RbKPdC2 (P3m1) was studied in MACE-MPA-0 (machine-learned potential) (remark: without LO-TO splitting), where its maximum zone-center phonon frequency (no LO-TO splitting) equals 1837 cm^-1. Experimentally, RbKPdC2 (alloy, P-3m1) has a highest zone-centre phonon of 1842 cm⁻¹ (Raman).
ordered In₀.₂₅Ga₀.₇₅As₀.₂₅Sb₀.₇₅ (Cm, no. 8) (at 1.5 GPa) was studied in PET-MAD-S 1.6 (machine-learned potential) (remark: without LO-TO splitting), where its maximum zone-center phonon frequency (no LO-TO splitting) equals 180 cm^-1.
Within optPBE-vdW, Zr₂Se (P6₃/mmc, no. 194) (remark: without LO-TO splitting) is found to have a maximum zone-center phonon frequency (no LO-TO splitting) of 238 cm^-1.
δ-WN (P6̄m2, no. 187) was studied in vdW-DF3-opt2 (remark: without LO-TO splitting), where its maximum zone-center phonon frequency (no LO-TO splitting) equals 478 cm^-1.
Pb₃MgSe₂Te₂ (R3m, no. 160) was studied in SevenNet-0 (machine-learned potential) (remark: without LO-TO splitting), where its maximum zone-center phonon frequency (no LO-TO splitting) equals 200 cm^-1.
Within PET-OMat-S+D3(BJ) (machine-learned potential), Mg2AuGaSe4 (I-42m) (remark: without LO-TO splitting) is found to have a maximum zone-center phonon frequency (no LO-TO splitting) of 292 cm^-1.
Within PBEsol, PbGe3Si (Imm2) (remark: without LO-TO splitting) is found to have a maximum zone-center phonon frequency (no LO-TO splitting) of 417 cm^-1.
MoNi₂Al (P4/mmm, no. 123) (sheared by +3% between the [110] and [001] axes) was studied in HSE06 (remark: without LO-TO splitting), where its maximum zone-center phonon frequency (no LO-TO splitting) equals 341 cm^-1.
KZnSO₄F (C2/c, no. 15) was studied in SevenNet-l3i5 (machine-learned potential) (remark: without LO-TO splitting), where its maximum zone-center phonon frequency (no LO-TO splitting) equals 1078 cm^-1.
Within PET-OMat-S (machine-learned potential), FeTaF6 (Fm-3m) (remark: without LO-TO splitting) is found to have a maximum zone-center phonon frequency (no LO-TO splitting) of 649 cm^-1.
Within MACE-MPA-0 (machine-learned potential), epsilon-Cu₃Sn (Pmmn, no. 59) ((010) in-plane biaxial strain of -1.2%) (remark: without LO-TO splitting) is found to have a maximum zone-center phonon frequency (no LO-TO splitting) of 206 cm^-1.
Within HSE06, Pd₃Se₂ (R32, no. 155) (at 10 GPa) (remark: without LO-TO splitting) is found to have a maximum zone-center phonon frequency (no LO-TO splitting) of 256 cm^-1.
PdNiGa (P4/nmm) was studied in HSE06 (remark: without LO-TO splitting), where its maximum zone-center phonon frequency (no LO-TO splitting) equals 281 cm^-1.
Within r2SCAN, CaMn2P2 (P21/m) (remark: doubtful; without LO-TO splitting) is found to have a maximum zone-center phonon frequency (no LO-TO splitting) of 328 cm^-1.
YRhSe (F-43m) was studied in PBEsol (remark: without LO-TO splitting), where its maximum zone-center phonon frequency (no LO-TO splitting) equals 194 cm^-1.
TaWMo₄ (Cmmm, no. 65) ((010) in-plane biaxial strain of -3%) was studied in PET-OMat-S (machine-learned potential) (remark: without LO-TO splitting), where its maximum zone-center phonon frequency (no LO-TO splitting) equals 282 cm^-1.